Calculated properties

## SiO2 [P6322], -1.2% biaxial strain in the (0001) plane
PBE results
unit-cell edge length a: 5.050 Å
c lattice constant: 8.652 Å
density: 2.089 g/cm^3
nearest-neighbor distance averaged over all atoms: 1.620 Å
minimum first-shell distance around O: 1.615 Å
maximum first-shell O–neighbour separation r_max: 1.624 Å
measured: unstrained SiO2 (phase not stated): density = 2.65 g/cm³ (crystalline); unstrained SiO2 (β-tridymite (intermediate), P6322): a = 5.01 Å

## orthorhombic magnesium iron chromium oxide MgFeCr4O8 [Imm2], -1.5% strain applied along the [100] axis
PBE results
unit-cell edge length a: 5.881 Å
lattice constant b: 5.993 Å
c lattice constant: 8.343 Å
density: 4.699 g/cm^3
nearest-neighbor distance averaged over all atoms: 1.981 Å
minimum first-shell distance around Fe: 1.969 Å

## PbSbAsO6 [P312], -1% biaxial strain in the (0001) plane
PBE results
unit-cell edge length a: 5.135 Å
c lattice constant: 5.558 Å
density: 6.541 g/cm^3
nearest-neighbor distance averaged over all atoms: 1.969 Å
minimum first-shell distance around Pb: 2.580 Å
maximum first-shell Pb–neighbour separation r_max: 2.580 Å

## orthorhombic hafnium titanium nitride HfTiN [Cmmm], -2% strain applied along the [010] axis
PBEsol results
unit-cell edge length a: 6.980 Å
lattice constant b: 7.341 Å
c lattice constant: 3.138 Å
density: 9.930 g/cm^3
nearest-neighbor distance averaged over all atoms: 2.113 Å
minimum first-shell distance around N: 2.097 Å

## Ti3SiO8 [Cmmm]
PBEsol results
unit-cell edge length a: 6.340 Å
lattice constant b: 6.361 Å
c lattice constant: 5.778 Å
density: 4.272 g/cm^3
nearest-neighbor distance averaged over all atoms: 1.858 Å
minimum first-shell distance around O: 1.788 Å

## antiperovskite MgCo3C
PBEsol results
unit-cell edge length a: 3.729 Å
density: 6.827 g/cm^3
nearest-neighbor distance averaged over all atoms: 2.019 Å
measured: a = 3.802 Å (powder X-ray diffraction)

## cubic barium strontium titanium oxide BaSrTi2O6 [Fm-3m]
PBEsol results
unit-cell edge length a: 7.865 Å
density: 5.690 g/cm^3
nearest-neighbor distance averaged over all atoms: 2.129 Å
minimum first-shell distance around Ba: 2.781 Å
maximum first-shell Ba–neighbour separation r_max: 2.781 Å

## orthorhombic thallium chloride TlCl [Cmcm], +0.5% (100) biaxial strain
PBEsol results
unit-cell edge length a: 4.169 Å
lattice constant b: 11.94 Å
c lattice constant: 4.687 Å
density: 6.826 g/cm^3
nearest-neighbor distance averaged over all atoms: 2.952 Å
minimum first-shell distance around Tl: 2.952 Å
measured: unstrained TlCl (cubic, Pm-3m): density = 7.004 g/cm³

## trigonal NbSeTe [P3m1]
PBE+D3(BJ) results
unit-cell edge length a: 3.517 Å
c lattice constant: 25.57 Å
density: 7.262 g/cm^3
nearest-neighbor distance averaged over all atoms: 2.671 Å

## hexagonal Mo-Mn-Pt compound Mo3Mn3Pt2 [P-6m2]
PBEsol results
unit-cell edge length a: 5.437 Å
c lattice constant: 4.223 Å
density: 12.94 g/cm^3
nearest-neighbor distance averaged over all atoms: 2.567 Å
minimum first-shell distance around Mo: 2.566 Å
maximum first-shell Mo–neighbour separation r_max: 2.867 Å

## FeB4 [Pnnm], at 7.5 GPa
PBEsol results
unit-cell edge length a: 4.431 Å
lattice constant b: 5.249 Å
c lattice constant: 2.964 Å
density: 4.774 g/cm^3
nearest-neighbor distance averaged over all atoms: 1.750 Å
minimum first-shell distance around Fe: 1.980 Å
measured: FeB4 (Pnnm): a = 4.579, b = 5.298, c = 2.999 Å (diffraction, on the paper's own axes)

## trigonal SiC [P3m1]
rVV10 results
unit-cell edge length a: 2.818 Å
c lattice constant: 10.18 Å
density: 2.852 g/cm^3
nearest-neighbor distance averaged over all atoms: 1.804 Å
shortest Si–X distance (X any atom): 1.776 Å
measured: SiC (2H wurtzite, P63mc): density = 3.2 g/cm³ (single crystal, X-ray density, X-ray diffraction)

## TaNbMo2Al12 [Pmmm]
r2SCAN results
unit-cell edge length a: 3.791 Å
lattice constant b: 7.660 Å
c lattice constant: 8.412 Å
density: 5.367 g/cm^3
nearest-neighbor distance averaged over all atoms: 2.684 Å
minimum first-shell distance around Mo: 2.632 Å

## hexagonal BaCoO3
PBEsol results
unit-cell edge length a: 5.615 Å
c lattice constant: 4.720 Å
density: 6.295 g/cm^3
nearest-neighbor distance averaged over all atoms: 2.061 Å
minimum first-shell distance around Ba: 2.812 Å
maximum first-shell Ba–neighbour separation r_max: 2.960 Å
measured: a = 5.652, c = 4.763 Å (hexagonal), density = 6.1 g/cm³ (BaNiO3 type)

## rhombohedral zinc gold aluminum oxide ZnAuAlO4 [R3m], at 4 GPa
PBEsol results
unit-cell edge length a: 3.299 Å
c lattice constant: 24.74 Å
density: 7.550 g/cm^3
nearest-neighbor distance averaged over all atoms: 1.940 Å
minimum first-shell distance around O: 1.864 Å
maximum first-shell O–neighbour separation r_max: 2.130 Å

## orthorhombic platinum nickel silicide Pt3NiSi4 [Cmc2_1], -2% (001) biaxial strain
PBEsol results
unit-cell edge length a: 6.912 Å
lattice constant b: 11.51 Å
c lattice constant: 5.582 Å
density: 11.31 g/cm^3
nearest-neighbor distance averaged over all atoms: 2.349 Å
minimum first-shell distance around Ni: 2.319 Å

## orthorhombic ZrMoSiGe [Pmmm], at 12 GPa
r2SCAN results
unit-cell edge length a: 3.470 Å
lattice constant b: 3.947 Å
c lattice constant: 4.509 Å
density: 7.740 g/cm^3
nearest-neighbor distance averaged over all atoms: 2.628 Å
minimum first-shell distance around Mo: 2.628 Å

## monoclinic Sn5Ge4Si [Cm], +1% strain applied along the [010] axis
r2SCAN results
unit-cell edge length a: 14.26 Å
lattice constant b: 4.349 Å
c lattice constant: 10.52 Å
density: 5.329 g/cm^3
nearest-neighbor distance averaged over all atoms: 2.550 Å
minimum first-shell distance around Sn: 2.621 Å

## fcc Au, at 12 GPa
PBEsol results
unit-cell edge length a: 4.004 Å
density: 20.38 g/cm^3
nearest-neighbor distance averaged over all atoms: 2.831 Å
minimum first-shell distance around Au: 2.831 Å
maximum first-shell Au–neighbour separation r_max: 2.831 Å
volume strain εV: -5.601 %
measured: Au (ccp, Fm-3m) at ambient pressure: density = 19.32 g/cm³ (293 K); Au (fcc, Fm-3m) at ambient pressure: a = 4.078 Å

## tetragonal Na2Ni2CS [P4mm]
PBEsol results
unit-cell edge length a: 3.553 Å
c lattice constant: 8.122 Å
density: 3.359 g/cm^3
nearest-neighbor distance averaged over all atoms: 2.288 Å
minimum first-shell distance around S: 2.328 Å
maximum first-shell S–neighbour separation r_max: 2.328 Å

## hexagonal tungsten sulfide WS2 [P6_3/mmc]
PBE+D3(BJ) results
unit-cell edge length a: 3.154 Å
c lattice constant: 12.13 Å
density: 7.881 g/cm^3
nearest-neighbor distance averaged over all atoms: 2.407 Å
measured: a = 3.18 Å (tungstenite), density = 7.5 g/cm³ (C7)

## hexagonal hafnium niobium nitride HfNbN2 [P-6m2]
PBEsol results
unit-cell edge length a: 3.024 Å
c lattice constant: 5.502 Å
density: 11.41 g/cm^3
nearest-neighbor distance averaged over all atoms: 2.209 Å

## tetragonal Mn-Fe compound MnFe4 [I4/mmm], -1% (001) biaxial strain
PBE results
remark: doubtful
unit-cell edge length a: 2.422 Å
c lattice constant: 19.07 Å
density: 8.262 g/cm^3
nearest-neighbor distance averaged over all atoms: 2.422 Å
minimum first-shell distance around Mn: 2.422 Å
maximum first-shell Mn–neighbour separation r_max: 2.489 Å

## orthorhombic CsPbBr3, -2.4% (001) biaxial strain
PBEsol results
unit-cell edge length a: 9.445 Å
lattice constant b: 4.433 Å
c lattice constant: 17.02 Å
density: 5.405 g/cm^3
nearest-neighbor distance averaged over all atoms: 3.063 Å
minimum first-shell distance around Br: 2.858 Å
measured: CsPbBr3 (perovskite, Pnma): a = 5.874 Å (on the paper's own axes); unstrained CsPbBr3 (orthorhombic, Pnma): density = 4.87 g/cm³ (300 K)